When 2H-AlN is calculated with PW91, the volume per atom is 10.7 Å^3/atom. In experiments on it, the volume is 10.43 Å³/atom (diffraction). When YScO3 (P63/mmc) (+1.6% uniaxial strain along [1-100]) is calculated with GLLB-SC (remark: doubtful), the reciprocal of the direction-averaged inverse hole effective mass is 1.748 m0. We ran rev-vdW-DF2 on orthorhombic Br₂O₂W (Pmma, orthorhombic) (+1% uniaxial strain along [100]) (remark: doubtful) and found that its conduction-band effective mass is 0.36 m0. When LiBaF3 (Pm-3m) is calculated with PBE0@PBE, the calculated minimum direct band gap is 9.684 eV. Measurements on LiBaF3 (Pm-3m) find a band gap of 9.8 eV.